DFT results

crystal	symmetry	system	functional	remark	result	experiment
Pb2Ge3	No. 12	-	PET-OMAD-S (machine-learned potential)	-	compression modulus 44 GPa	-
AlSc2LaN4	No. 47	at the lattice parameters of YSc2AlN4	SevenNet-0 (machine-learned potential)	without LO-TO splitting	highest optical phonon frequency at Γ 700 cm-1	-
K2SiAs2	No. 72	-	DFT (r2SCAN)	-	calculated electronic band gap 1.33 eV	-
Pb2SrBa3S8	No. 5	at the lattice parameters of Ba3SrSn2S8	hybrid DFT (HSE06)	-	calculated electronic band gap 2.63 eV	-
Pt2Na3KH4	No. 115	-	DFT (PBEsol)	-	C33 26.20 GPa; C44 5.04 GPa; Hill-averaged Poisson ratio 0.325; polycrystalline longitudinal sound velocity 2.667 km s⁻¹; polycrystalline transverse sound velocity 1.359 km s⁻¹; θD^el 171.9 K	-
GaAl3In4O12	No. 2	-	DFT (PBEsol)	-	V/N 10.0 Å^3/atom	-
HfZr2RuN4	P-6m2	-	DFT (r2SCAN)	-	V/N 11.5 Å^3/atom	-
GaIn4P4Sb	No. 44	under an applied pressure of 4.5 GPa	GFN1-xTB (tight binding)	-	min. optical phonon freq. at Γ (imag. as negative) -42.06 cm-1	-
AuYSr2O6	No. 225	-	optPBE-vdW	-	V/N 14.5 Å^3/atom	-
AuCaAs	No. 186	-	DFT (PBEsol)	-	V/N 21.7 Å^3/atom	-
Zn4Ca	No. 139	-	DFT (PBEsol)	without LO-TO splitting	highest optical phonon frequency at Γ 207 cm-1	-
InGa2AlSb4	I-4	+2% uniaxial strain along [110]	DFT (r2SCAN)	-	V/N 30.8 Å^3/atom	-
LuHOSe	P21/m	-	DFT (PBEsol)	-	formation energy per atom -1.96 eV atom⁻¹	-
LaBaNO	No. 160	-	PET-OMat-S (machine-learned potential)	-	min. optical phonon freq. at Γ (imag. as negative) 56.39 cm-1	-
CuIrCa2N2	No. 47	-	hybrid DFT (HSE06)	-	min. optical phonon freq. at Γ (imag. as negative) 73.16 cm-1	-
InTl2Sc3Se6	No. 12	-	r2SCAN+rVV10	-	directionally averaged hole effective mass (harmonic mean) 0.228 m_0	-
Mg7CaO8	No. 156	-	hybrid DFT (HSE06)	-	formation energy per atom -2.74 eV atom⁻¹	-
SrMgS2O8	R-3	-1.5% biaxial strain in the (0001) plane	vdW-DF3-opt1	-	calculated smallest direct gap 6.377 eV	-
V2LuK3O8	No. 164	-	DFT (r2SCAN)	-	calculated electronic band gap 3.80 eV	-
Al5As4Sb	R3m	-	MGGAC	-	directionally averaged hole effective mass (harmonic mean) 0.347 m_0	-
Ga2Se2Te	I41md	+1.5% biaxial strain in the (100) plane	B1WC	-	calculated smallest direct gap 2.482 eV	-
NaZnAsO4 (sodium zinc arsenate)	No. 82	uniaxially strained by +1% along [100]	DFT (r2SCAN)	-	V/N 14.2 Å^3/atom	-
GaNaFr2Cl3F3	No. 42	-	hybrid DFT (HSE06)	doubtful: it includes the strain energy of another functional's geometry	ΔE_mix vs. Fm-3m Fr2NaGaF6 and Fm-3m Fr2NaGaCl6 41.53 meV/atom	-
Be3Hg3Se4Te2	No. 156	-	DFT (PBEsol)	-	C44 21.79 GPa; Hill-averaged Poisson ratio 0.327; polycrystalline longitudinal sound velocity 3.474 km s⁻¹; polycrystalline transverse sound velocity 1.760 km s⁻¹; θD^el 203.0 K	-
CsRbKIrBr6	F-43m	-	rev-vdW-DF2	doubtful: the cell and its end members may not have kept one structure	ΔE_mix vs. Fm-3m Cs2KIrBr6 and Fm-3m Rb2KIrBr6 0.578 meV/atom	-
AlIn2N3	No. 156	(0001)-plane biaxial strain: -1%	GLLB-SC	-	calculated electronic band gap 1.10 eV	-
NaLa2TaS3O3	Pc	-	DFT (PBEsol)	-	low-frequency dielectric constant 22.2	-
Nb3TiC4	Cmmm	-	DFT (r2SCAN)	-	formation energy per atom -0.80 eV atom⁻¹	-
ZrTe	P-6m2	+1.6% biaxial strain in the (10-10) plane	DFT-LDA	-	V/N 23.5 Å^3/atom	unstrained ZrTe (P-6m2): volume = 23.68 Å³/atom (diffraction)
KCO2H	No. 63	-	DFT (PBEsol)	-	V/N 13.7 Å^3/atom	-
ZnNiY2Si2	No. 25	under an applied pressure of 2.5 GPa	hybrid DFT (HSE06)	-	V/N 18.5 Å^3/atom	-
Mg2CdZnO4	I-42m	+2.4% biaxial strain in the (001) plane, other dimensions held	DFT (r2SCAN)	-	low-frequency dielectric constant 8.0	-